Calculations on aluminum (+2% uniaxial strain along [111]) with PBEsol yield an a of 4.028 Å, a D_calc of 2.743 g/cc, a mean NN distance of 2.825 Å, a smallest first-neighbour distance of aluminum of 2.825 Å, a maximum first-shell bond length around aluminum of 2.872 Å and a mean strain normal to the load axis of -0.500 %. As measured, unstrained Al (cubic, Fm-3m) has a density of 2.7 g/cm³ (293 K). As measured, unstrained Al (fcc, Fm-3m) has a = 4.05 Å (298 K, X-ray diffraction).
Calculations on Ni3Sn2Bi2 in Cm (+1% uniaxial strain along [100]) with PBEsol yield an a of 12.56 Å, a b-axis lattice constant of 4.094 Å, a unit-cell parameter c of 5.363 Å, a D_calc of 10.37 g/cc, a mean NN distance of 2.623 Å and a smallest first-neighbour distance of nickel of 2.520 Å.
With PBE, we obtain for open-framework Si (Si24) in Cmcm (-1.2% uniaxial strain along [010]) an a of 3.860 Å, a b-axis lattice constant of 10.62 Å, a unit-cell parameter c of 12.78 Å, a D_calc of 2.136 g/cc, a mean NN distance of 2.340 Å and a smallest first-neighbour distance of silicon of 2.330 Å. Measurements on Si (Cmcm) find a = 3.818, b = 10.692, c = 12.637 Å (powder X-ray diffraction, on the paper's own axes). Measurements on unstrained Si (Si24, Cmcm) find a density of 2.163 g/cm³.
With PBEsol, we obtain for CuAlAsCl in R3m (-1.2% biaxial strain in the (0001) plane) an a of 3.907 Å, a unit-cell parameter c of 19.01 Å, a D_calc of 3.983 g/cc, a mean NN distance of 2.326 Å, a smallest first-neighbour distance of aluminum of 2.347 Å and a maximum first-shell bond length around aluminum of 2.381 Å.
With r2SCAN, we obtain for NbSiC2 in Pm an a of 5.932 Å, a b-axis lattice constant of 3.208 Å, a unit-cell parameter c of 12.62 Å, a D_calc of 5.014 g/cc, a mean NN distance of 1.929 Å and a conventional unit cell angle β of 91.82 deg.
Calculations on Fe4Co2PtNi in C2/m (+2% biaxial strain in the (001) plane) with PBE yield an a of 9.103 Å, a b-axis lattice constant of 5.237 Å, a unit-cell parameter c of 4.397 Å, a D_calc of 9.991 g/cc, a mean NN distance of 2.541 Å and a smallest first-neighbour distance of cobalt of 2.541 Å.
Calculations on ZrSiGeO6 in P2 with PBE yield an a of 5.358 Å, a b-axis lattice constant of 6.167 Å, a unit-cell parameter c of 5.691 Å, a D_calc of 2.856 g/cc, a mean NN distance of 1.708 Å and a conventional unit cell angle β of 117.1 deg.
Calculations on barium hafnium sulfide in P4mm with PBEsol yield an a of 4.952 Å, a unit-cell parameter c of 4.954 Å, a D_calc of 5.631 g/cc, a mean NN distance of 2.671 Å and a minimum pair distance r_min around Hf sites of 2.460 Å.